{"compound": "zinc-blende aluminum phosphide", "space_group": "F-43m, #216", "method": "r2SCAN", "mean atomic volume [Å³/atom]": 20.5}
{"compound": "L12 MgAg3", "space_group": "Pm-3m", "method": "r2SCAN", "mean atomic volume [Å³/atom]": 17.5, "experiment": "volume = 17.34 Å³/atom (diffraction)"}
{"compound": "hexagonal gallium phosphide", "method": "PBEsol", "mean atomic volume [Å³/atom]": 20.1, "experiment": "GaP (F-43m): volume = 20.24 Å³/atom (diffraction)"}
{"compound": "ThCr2Si2-type Co2ScSi2", "method": "PBEsol", "mean atomic volume [Å³/atom]": 13.3}
{"compound": "trigonal Al3Cu2", "space_group": "P-3m1, #164", "method": "r2SCAN", "mean atomic volume [Å³/atom]": 14.5}
{"compound": "A15 Nb3Sn", "space_group": "Pm-3n", "method": "PBEsol", "mean atomic volume [Å³/atom]": 18.1, "experiment": "volume = 18.42 Å³/atom (diffraction)"}
{"compound": "trigonal Bi2Mg2Ca", "space_group": "P-3m1, #164", "system": "external pressure of 4 GPa", "method": "LDA", "mean atomic volume [Å³/atom]": 26.2, "experiment": "Bi2Mg2Ca (P-3m1) at ambient pressure: volume = 29.76 Å³/atom (diffraction)"}
{"compound": "rhombohedral NaP3", "space_group": "R-3m, #166", "method": "PBEsol", "mean atomic volume [Å³/atom]": 30.4}
{"compound": "trigonal YLuO3", "space_group": "P3m1, #156", "method": "SCAN", "mean atomic volume [Å³/atom]": 13.0}
{"compound": "cubic boron arsenide", "space_group": "F-43m, #216", "system": "(110) biaxial strain, ε = +1.2%", "method": "r2SCAN", "mean atomic volume [Å³/atom]": 14.0, "experiment": "unstrained BAs (F-43m): volume = 13.63 Å³/atom (diffraction)"}
{"compound": "cubic Re (rhenium)", "space_group": "Fm-3m, #225", "method": "PET-OMAD-S (machine-learned potential)", "mean atomic volume [Å³/atom]": 14.6, "experiment": "Re (P63/mmc): volume = 14.71 Å³/atom (diffraction)"}
{"compound": "rutile ruthenium dioxide", "method": "PET-OMAD-S (machine-learned potential)", "mean atomic volume [Å³/atom]": 10.3, "experiment": "volume = 10.45 Å³/atom (diffraction)"}
{"compound": "orthorhombic PdLi2O2", "space_group": "Immm, #71", "system": "uniaxial strain ∥ [010]: -1.5%", "method": "LAK", "mean atomic volume [Å³/atom]": 10.6, "experiment": "unstrained PdLi2O2 (Immm): volume = 10.41 Å³/atom (diffraction)"}
{"compound": "cubic ZnMgK2F6", "space_group": "Fm-3m, #225", "method": "PET-OMAD-S (machine-learned potential)", "mean atomic volume [Å³/atom]": 13.0}
{"compound": "KNa3Cl4", "space_group": "Pm-3m", "method": "PBEsol", "mean atomic volume [Å³/atom]": 24.5}
{"compound": "tetragonal CaSrF4", "space_group": "P4/mmm, #123", "method": "PET-OMAD-S (machine-learned potential)", "mean atomic volume [Å³/atom]": 14.6}
{"compound": "zinc-blende indium arsenide", "system": "external pressure of 3 GPa", "method": "GFN1-xTB (tight binding)", "mean atomic volume [Å³/atom]": 26.8, "experiment": "InAs (F-43m) at ambient pressure: volume = 27.79 Å³/atom (diffraction)"}
{"compound": "rock-salt magnesium telluride", "method": "PBEsol", "mean atomic volume [Å³/atom]": 25.8, "experiment": "MgTe (P63mc): volume = 33.00 Å³/atom (diffraction)"}
{"compound": "CsCl-type RuTi", "system": "(001) biaxial strain, ε = +0.5%", "method": "MACE-MPA-0 (machine-learned potential)", "mean atomic volume [Å³/atom]": 14.7, "experiment": "unstrained RuTi (Pm-3m): volume = 14.47 Å³/atom (diffraction)"}
{"compound": "Zr3CN2", "space_group": "P-3m1", "method": "r2SCAN+D3(BJ)", "mean atomic volume [Å³/atom]": 12.3}
{"compound": "α-NiS", "space_group": "P63/mmc", "system": "-0.8% uniaxial strain along [1-100]", "method": "LDA", "mean atomic volume [Å³/atom]": 12.4, "experiment": "unstrained NiS (P63/mmc): volume = 13.60 Å³/atom (diffraction)"}
{"compound": "tetragonal ZrHfCSi", "space_group": "P4/mmm, #123", "method": "PBE", "mean atomic volume [Å³/atom]": 16.2}
{"compound": "Sn2GeSi", "space_group": "P-4m2", "system": "+1.2% biaxial strain in the (001) plane", "method": "r2SCAN", "mean atomic volume [Å³/atom]": 28.3}
{"compound": "gamma-CuI", "space_group": "F-43m", "method": "PET-OMAD-S (machine-learned potential)", "mean atomic volume [Å³/atom]": 26.4, "experiment": "volume = 27.74 Å³/atom (diffraction)"}